Ca2SbF (Pmmn) by GGA-PBEsol → speed of sound (shear waves, polycrystal) 2.604 km/s, Debye characteristic temperature from elastic data 296.3 K
Sc3Te (Cmcm) by PET-OMAD-S (machine-learned potential) → atomic volume 22.8 A^3/atom
triiron tetraselenide (Fe3Se4) (Fd-3m) by GGA-PBEsol (remark: not the ground state) → enthalpy of formation -0.18 eV per atom; vs measured: Fe3Se4 (γ): formation enthalpy = -212.1 kJ/mol (298.15 K, direct synthesis calorimetry)
GeSn (P63mc), ε_[0001] = +0.5%, uniaxial by DFT-LDA → calculated electronic band gap 0.00 eV
As4GaIn3 (Pmm2) by PET-OMAD-S+D3(BJ) (machine-learned potential) → atomic volume 26.0 A^3/atom
InGa2AlP4 (P-4m2), -0.5% biaxial strain in the (001) plane by GGA-PBEsol → atomic volume 21.3 A^3/atom
CdCl2F2Rb2 (I4/mmm), external pressure of 6 GPa by HSE → calculated minimum direct band gap 5.924 eV
AsBa8Ge2P (I4/mmm) by r²SCAN → atomic volume 41.0 A^3/atom
Al4As2PSb (R3m) by GGA-PBEsol → calculated electronic band gap 0.40 eV
InAl3P2As2 (P-4m2), +1% uniaxial strain along [110] by r²SCAN (remark: without LO-TO splitting) → ω_max(Γ) 425 1/cm
Ag3Al2Zn3 (P-62m) by GGA-PBEsol → enthalpy of formation 0.05 eV per atom
In4P3Sb (Amm2), -0.75% (100) biaxial strain by r²SCAN → lattice parameter along the a axis 4.311 Å, cell parameter along the b axis 8.530 Å, lattice constant c 12.06 Å, theoretical density 5.047 g/cm³, average nearest-neighbour interatomic distance 2.584 Å, minimum distance from In to its nearest neighbors 2.538 Å
AgLaMgSi2 (F222) by r²SCAN → lattice parameter along the a axis 6.094 Å, cell parameter along the b axis 6.098 Å, lattice constant c 10.99 Å, theoretical density 5.324 g/cm³, average nearest-neighbour interatomic distance 2.663 Å, Si–neighbour distance averaged over the 5 closest atoms 2.604 Å
β-HNSr by SCAN+rVV10 → calculated minimum direct band gap 2.293 eV
Cu3S2Te2Ti (Cmm2) by r²SCAN → theoretical density 5.090 g/cm³, average nearest-neighbour interatomic distance 2.369 Å, lattice parameter along the a axis 7.824 Å, cell parameter along the b axis 8.101 Å, lattice constant c 5.742 Å, ⟨dNN⟩ (Ti site, 2-fold coordination) 2.268 Å
Si4TiVZr2 (Pm) by GGA-PBEsol (remark: without LO-TO splitting) → ω_max(Γ) 436 1/cm
Cl6KMgRh (P312), keeping the RbMgRhCl6 lattice by GGA-PBEsol → static k value 6.5
Al5N6Sc (P-4m2) by GGA-PBEsol → static k value 9.5
Ge3Sc4SiTi4 (I4mm) by GGA-PBEsol → B0 106 GPa
KNa3C4N4 (Pm) by GW (G0W0@HSE06) → calculated electronic band gap 10.04 eV
BrCa2H3 (P-3m1) by DD-RSH-CAM → calculated electronic band gap 3.41 eV
CInTi2Y (P4/mmm) by GGA-PBEsol (remark: without LO-TO splitting) → ω_max(Γ) 605 1/cm
platinum ditelluride (PtTe2) (P-3m1), ε_[11-20] = -0.5%, uniaxial by optB86b-vdW → atomic volume 25.0 A^3/atom; vs measured: unstrained PtTe2 (P-3m1): volume = 24.43 Å³/atom (diffraction)
STeW (R3m), external pressure of 3 GPa by rev-vdW-DF2 → atomic volume 20.4 A^3/atom